Computed values

CdGeAs2 (space group I-42d), same cell size and shape as CdGeP2
functional: vdW-DF-C09
calculated lowest direct band-gap energy E_dir: 0.241 eV
experiment: unstrained CdGeAs2 (I-42d): band gap 0.57 eV

Mo6Al7 (space group R-3m), ε_[0001] = -1%, uniaxial
functional: HSE
electronic density of states near the Fermi level (within about 0.4 eV): 0.426 states/eV per atom

CsRbK4Cl6 (space group C2/m)
functional: HSE
calculated lowest direct band-gap energy E_dir: 6.272 eV

PtNi (space group R-3m), antiferromagnetic order between adjacent (10-11) planes
functional: BEEF-vdW
net magnetization: 0.00 μB/atom
experiment: Ni0.5Pt0.5 (alloy, Fm-3m): saturation moment per atom 0.22 μB (average moment per atom)

Ca8Te3SeF8 (space group C2/m), on the lattice of Ca8Te3SeH8
functional: GGA-PBEsol
remark: doubtful
effective mass of electrons: 1.40 m₀

LaCrCl2F4 (space group I4/mmm), biaxial ε_∥ = +1%, (001) plane
functional: HSE12s
calculated bandgap: 4.73 eV

Ir7Al (space group Fm-3m)
functional: DFT-LDA
calculated bandgap: 0.00 eV

BeSiN2 (space group Pca21)
functional: GGA-PBEsol
calculated bandgap: 4.35 eV

BaSrYTaO6 (space group I-4)
functional: HSE
calculated lowest direct band-gap energy E_dir: 5.328 eV

Zn2SbTi3O8 (space group R-3m), biaxial ε_∥ = -1%, (10-10) plane
functional: GGA-PBEsol
electronic density of states near the Fermi level (within about 0.4 eV): 0.350 states/eV per atom
strain-induced change in total energy: 1.899 meV/atom
mean in-plane stress σ_∥ (positive = tensile): -2.733 GPa

K2InBiCl6 (space group R3)
functional: MACE-MPA-0 (machine-learned potential)
heat of formation: -1.51 eV atom⁻¹

LuCo2Ni (space group P4/mmm)
functional: PBEsol+SOC
electronic density of states near the Fermi level (within about 0.2 eV): 1.126 states/eV per atom
highest spin moment of any atom: 1.263 Bohr magnetons
magnitude of the largest atomic orbital magnetic moment: 0.092 Bohr magnetons